DFT results

HSE06 hybrid DFT predicts that the Ru2SrBaO6 (100) surface (space group I-42m, #121) (8.3 Å film) has an IP of 5.08 eV.
DFT (PBEsol) gives the Al3In2As5 (010) surface (space group Cm, #8) (8.3 Å film) an IP of 5.22 eV.
DFT (PBEsol) predicts that the MgBaH4 (110) surface (space group Cmcm, #63) (11.8 Å film) has an IP of 3.15 eV.
DFT-LDA predicts that the GaHg2CsSe4 (001) surface (space group I222, #23) (13.7 Å film) has an IP of 5.35 eV.
Measurements on Cu2SnS3 (Cc) find an ionisation energy of 5.18 eV (powder, photoemission yield spectroscopy). DFT (PBEsol) gives the dicopper tin trisulfide (010) surface (space group Fdd2, #43) (5.7 Å film) an IP of 4.88 eV.
r2SCAN meta-GGA gives a sheet of W2S3Te (remark: doubtful) an IP of 5.97 eV.
HSE06 hybrid DFT gives the SnGeSeTe (010) surface (space group R3m, #160) (4.2 Å film) an IP of 4.99 eV.
DFT-LDA predicts that the CdMgSe2 (010) surface (space group Cm, #8) (8.5 Å film) has an IP of 6.21 eV.